Computed values

compound, space group, system, method, remark, result, observed
K3LiO2, Pn-3m, at 4 GPa, revTPSS, -, calculated bandgap 1.91 eV, -
In4Te2SeS, P3m1, -, SevenNet-l3i5+D3(BJ) (machine-learned potential), -, bulk modulus 25 GPa, -
cubic CSi₇, P4̄3m, +1.6% biaxial strain in the (111) plane, Tersoff (force field), -, V/N 17.3 Å^3/atom, -
L10 FeNi, -, -, SevenNet-0 (machine-learned potential), -, E_f -0.06 eV per atom, -
orthorhombic Ba₂Cr₂CuP₄, Ibam, -, DFT-PBE, -, lattice parameter a 11.82 Å; lattice parameter b 11.90 Å; length of lattice vector c 5.563 Å, -
rhombohedral SbTe₃, R3m, at 8 GPa, DFT-PBE, -, average DOS within approximately ±0.2 eV of the Fermi level 0.562 states/eV per atom; Fermi-surface average of vF 9.140 10⁵ m/s, -
cubic Ca₂MnO₆Ti, Fm3̄m, on the lattice of Sr2TiMnO6, PBEsol+U, doubtful, hole conductivity effective mass (directional harmonic mean) 1.122 m0, -
ScTaInC, P63mc, "+1.6% biaxial strain in the (0001) plane, other dimensions held", DFT-PBEsol, -, calculated bandgap 0.00 eV, -
rhombohedral lead metasilicate (PbSiO₃), R32, -, DFT-PBE, -, mean nearest-neighbour distance 1.965 Å; lattice parameter a 5.575 Å; length of lattice vector c 13.46 Å; mean distance between the silicon site and the 6 closest atoms 1.881 Å, -
anti-CdCl2-type cesium oxide, -, at 4 GPa, PET-OMat-S (machine-learned potential), -, V/N 28.9 Å^3/atom, Cs2O (R-3m) at ambient pressure: volume 33.10 Å³/atom (diffraction)
cubic Al₂CoRu, Fm3̄m, at 10 GPa, DFT (r2SCAN), -, average DOS within approximately ±0.2 eV of the Fermi level 0.349 states/eV per atom; Fermi-surface average of vF 6.461 10⁵ m/s, -
trigonal ordered Mg₀.₂₅Zn₀.₇₅O, P3m1, "+4.5% uniaxial strain along [0001], other dimensions held", DFT-PBEsol, -, mean nearest-neighbour distance 2.000 Å; shortest O–neighbor distance in the first coordination shell 1.986 Å; distance from O to its farthest first-shell neighbor 2.030 Å, -
monoclinic C₂Si₃, C2/m, -, TPSS, -, average DOS within approximately ±0.2 eV of the Fermi level 0.122 states/eV per atom, -
hexagonal AsB₂N, P6̄m2, on the lattice of B2NP, mBJ, -, calculated bandgap 0.37 eV, -
cubic barium titanate (BaTiO₃), Pm3̄m, on the lattice of PbTiO3, PET-MAD-S 1.6 (machine-learned potential), -, "aggregate compressional wave velocity VP 7.698 km/s; speed of sound (shear waves, polycrystal) 4.527 km/s; Debye temperature derived from elastic moduli 649.2 K", "unstrained BaTiO3 (P4mm): longitudinal speed of sound 5.5 km/s (sample density 5.6 g/cm3), transverse speed of sound 3160 m/s (298 K, poled ceramic, constant D (piezoelectrically stiffened))"
tetragonal CoFeLa₂Si₂, P4̄m2, -1% biaxial strain in the (100) plane, DFT (LDA), -, average DOS within approximately ±0.2 eV of the Fermi level 0.511 states/eV per atom, -